Simulation summary

Within WC, L12 TiRh3 is found to have a density of states N(E) averaged over approximately EF ± 0.4 eV of 0.899 states/eV per atom.

ordered Sn0.25Ge0.5Si0.25Se2 in P2 was studied in MS1, where its V/N equals 30.4 Å³ per atom.

an IrF3(11-20) slab in R-3c (film 7.4 angstroms in thickness) was studied in HISS+SOC, where its EA equals 5.38 eV.

Within r2SCAN+rVV10, Sr2Pd4GeAs3 in C222 is found to have a density of states N(E) averaged over approximately EF ± 0.4 eV of 0.487 states/eV per atom.

a Fe3Pt(1 0 0) slab in I4/mmm (film 3.7 angstroms in thickness) was studied in r2SCAN meta-GGA, where its electron work function equals 4.46 eV.

Within PET-OMat-S (machine-learned potential), Cd2Au2InSn in P-4m2 is found to have a V/N of 24.2 Å³ per atom.

A neutral As-on-Sb antisite in LaYAsSb in R3m (28-atom cell) was studied in r2SCAN meta-GGA, where its density of states N(E) averaged over approximately EF ± 0.4 eV equals 0.110 states/eV per atom.

Within MACE-MPA-0 (machine-learned potential), an ordered Cr2In0.5Al0.5C(11-20) slab in P-6m2 (film 7.2 angstroms in thickness) is found to have a surface energy γ of 2.04 J/m².

Within r2SCAN meta-GGA, neutral Ca on the Ba site (Ca(Ba)) in BaCaGa in P4/nmm (periodic cell with 24 atoms) is found to have a displacement d_max of the most displaced host atom of 0.154 Å.

a SrAgIn2(11-20) slab in R-3m (film 4.7 angstroms in thickness) was studied in DFT (PBEsol), where its surface energy γ equals 0.73 J/m².

P substituting for Se (site 1 of 5) in TaW3Se5Te3 in P3m1 (1 in 15) was studied in rMS-RPBEl (remark: doubtful: it includes the strain energy of another functional's geometry), where its substitution energy E_sub equals 1.08 eV.

CaLaSe2 in P4/mmm was studied in DFT (PBEsol), where its compression modulus equals 65 GPa.

ordered InP0.25As0.5Sb0.25 in P-4m2 was studied in HSE06 hybrid DFT, where its computed largest energy gap near the Fermi level equals 0.351 eV and its computed energy of the lowest unoccupied state relative to the highest occupied state equals 0.351 eV.

A neutral S vacancy (V(S)) (site 1 of 3) in ordered Cd0.5Zn0.5S0.5Se0.5 in Pmm2 (periodic cell with 24 atoms) was studied in HISS, where its computed largest energy gap near the Fermi level equals 2.279 eV and its computed energy of the lowest unoccupied state relative to the highest occupied state equals 2.279 eV. Measurements on Cd0.5Zn0.5S0.5Se0.5 (wurtzite, P63mc) find a band gap of 2.45 eV (film, 300 K, optical transmission).

N substituting for O (site 2 of 9) in US2O9 in P-1 (2.78% N) was studied in HSE06 hybrid DFT (remark: doubtful), where its computed largest energy gap near the Fermi level equals 2.845 eV.

CoNi2Al4 in R-3m was studied in r2SCAN meta-GGA, where its density of states N(E) averaged over approximately EF ± 0.4 eV equals 0.250 states/eV per atom.

Within LDA+U, a 2D slab of Ta2Cr2O11 in R-3m (2 ML) is found to have a computed VBM–CBM gap of 1.89 eV.

Within vdW-DF-cx+SOC, a UFe2Si2(1 0 0) slab in I4/mmm (film 3.9 angstroms in thickness) is found to have an electron work function of 4.49 eV.

Within HSE06 hybrid DFT, a substitutional Ge impurity at the Sb site (Ge(Sb)) in La3Cu3Sb4 in I-43d (6.25% Ge substitution) is found to have a computed energy of the lowest unoccupied state relative to the highest occupied state of 0.000 eV.

A substitutional Sb impurity at the Si site (Sb(Si)) (next to 3 Ru, 4 Sc and 2 Ti) in Sc2TiRu3Si3 in Cm (1 of 9 replaced) was studied in vdW-DF (remark: doubtful: it includes the strain energy of another functional's geometry), where its substitution energy E_sub equals 1.07 eV.

Within WC, a neutral Cl vacancy (site 2 of 2) in Cs2TaOCl5 in I4mm (36-atom cell, from the pure elements) (remark: doubtful: it includes the strain energy of another functional's geometry) is found to have an E_f of 2.89 eV.

Within N12, post-perovskite MgGeO3 in Cmcm is found to have a computed largest energy gap near the Fermi level of 3.195 eV and a computed energy of the lowest unoccupied state relative to the highest occupied state of 3.195 eV. When MgGeO3 (Pbca) is measured, the optical gap is 5.68 eV (polycrystal, 295 K, diffuse reflectance).

Within HSE06 hybrid DFT, a TaNiGa(10-10) slab in P-62m (film 10.9 angstroms in thickness) (remark: doubtful: it includes the strain energy of another functional's geometry) is found to have a surface energy γ of 2.82 J/m².

The (11-20) surface of MgCdSTe in R3m (4.3 Å film) was studied in r2SCAN+D3(BJ)-ATM, where its surface energy γ equals 0.37 J/m².